Formula, Symmetry, Case, Theory, Calculated minimum direct band gap [eV], lab value
ordered Mg0.5Zn0.5O, R3m, P = 12 GPa, PBE, 1.827, "Mg0.5Zn0.5O (alloy, P63mc): band gap = 4.5 eV (film)"
ordered Cs0.5Rb0.5Br, P4/mmm, -, AM05, 4.104, -